an ordered Si₀.₅Sn₀.₅(100) slab (Imm2) (H-terminated 8.4 Å slab) was studied in DFT (PBEsol), where its ionization energy equals 4.53 eV.

Within DFT (PBE), Nb₄As₃N (C2) is found to have a volume per atom of 16.2 A^3/atom.

An antimony-on-germanium substitution in ordered Si₀.₅Ge₀.₅ (Imm2) ((110)-oriented, in-plane biaxial strain of +1.2%, 1 of 16 sites doped) was studied in DFT (PBEsol), where its a equals 3.927 Å, its unit cell dimension b equals 3.963 Å, its unit cell dimension c equals 5.604 Å, its mean distance between the dopant and its 4 nearest neighbours equals 2.583 Å and its ΔV_atom/V_atom equals 0.357 %.

Within DFT (PBE), the (11-20) surface of SrPbCl4 (R-3m) (7.5 Å film) is found to have an average nearest-neighbour interatomic distance of 2.961 Å, a slab thickness d between the centres of the outermost atoms of 5.004 Å and a smallest interatomic separation of 2.869 Å.

TiHf₂Se₆ (R3̄) was studied in PW91 (remark: doubtful: it includes the strain energy of another functional's geometry), where its enthalpy of formation equals -1.26 eV atom⁻¹.

A sulfur-on-iodine substitution (8-fold site) in PbLi₄Se₂I₂ (P4/mmm) (doped with 12.5% sulfur) was studied in DFT (PBE) (remark: doubtful: the moment doesn't fit the electron count, so bands are partly filled on this k-mesh), where its net magnetic moment of the simulation cell (spin only) equals 0.587 μB and its largest atomic spin magnetic moment equals 0.026 μB.

Within DFT (PBE), an Al₃NiRhIr(110) slab (P4mm) (4.2 Å slab) is found to have an average nearest-neighbour interatomic distance of 2.522 Å, a slab thickness d between the centres of the outermost atoms of 2.244 Å and a smallest interatomic separation of 2.476 Å.

An isolated sheet of NbOI₂ (C2) (2L) was studied in DFT-LDA, where its EA equals 4.76 eV.

Within PET-OMAD-S (machine-learned potential), an isolated sheet of Si₂GeP₃ is found to have a mixing enthalpy ΔH_mix with respect to GeP and SiP in the same 2D structure of 5.746 meV atom⁻¹.

Within DFT (PBEsol), a NbTi₂N₃(001) slab (Immm) (9.1 Å slab) is found to have a work function φ of 3.53 eV.

a Cu₃AgPt(112̄0) slab (R3m) (5.5 Å slab) was studied in r2SCAN meta-GGA, where its work function φ equals 4.43 eV.

Within DFT (PBEsol), the (100) surface of TiNiGeV (Pmn21) (4.2 Å film) is found to have a surface energy γ of 1.91 J/m^2.

Within DFT (PBE), a trirutile Fe₂TeO₆(001) slab (13.4 Å slab) (remark: not the ground state) is found to have a largest atomic spin magnetic moment of 3.426 μB.

Within DFT (PBEsol), Al3PAs2 (P3m1) is found to have a calculated largest gap near EF of 1.260 eV and a calculated HOMO-LUMO gap of 1.260 eV.

Within LDA (VWN), CdI2-type PtO₂ is found to have an average electron effective mass of 0.87 m0.

a Ba₂S₃(110) slab (I4₁md) (4.3 Å slab) was studied in HSE06 hybrid DFT, where its calculated min. direct gap equals 2.790 eV.

An aluminum-on-silicon substitution (site 2 of 5) in ordered Si₂.₅Ge₀.₅N₄ (Cc) (1 out of 10) was studied in r2SCAN meta-GGA, where its a equals 7.850 Å, its unit cell dimension b equals 13.70 Å, its unit cell dimension c equals 5.681 Å, its mean distance between the dopant and its 4 nearest neighbours equals 1.829 Å and its ΔV_atom/V_atom equals 1.705 %.

Within PET-MAD-S 1.6 (machine-learned potential), In₂NAs (R3m) is found to have an enthalpy of formation of -0.01 eV atom⁻¹.

a MoN(101̄0) slab (P6₃/mmc) (7.4 Å slab) was studied in DFT (PBEsol), where its surface energy γ equals 2.37 J/m^2.

Within PBE+D3(BJ), ordered In₀.₅Ga₀.₅S₀.₅Se₀.₅ (R3m) is found to have a volume per atom of 25.2 A^3/atom.

The (010) surface of příbramite (CuSbSe₂) (4.0 Å slab) was studied in r2SCAN meta-GGA (remark: doubtful: it includes the strain energy of another functional's geometry), where its surface energy γ equals 0.18 J/m^2.

Within MACE-MPA-0 (machine-learned potential), a neutral O vacancy in CdZnO2 (P-4m2) (under -2.4% of biaxial strain in the (001) plane (on the ordered crystal's own axes), 32-atom cell, from the pure elements) is found to have a formation energy E_f of 3.15 eV.

Within DFT (PBE), a neutral Zn-on-Te antisite (site 5 of 6) in CdHgZn4Te6 (P3m1) (36-atom cell) is found to have an average nearest-neighbor outward relaxation at the defect site of 0.002 Å and a displacement d_max of the most displaced host atom of 1.018 Å.

An isolated sheet of alpha-GeSe (Pnma) (1-layer slab) was studied in DFT (PBE), where its calculated min. direct gap equals 1.112 eV. As measured, GeSe (Pnma) has a smallest direct gap of 1.52 eV (nanostructure, 4 layers, diffuse reflectance).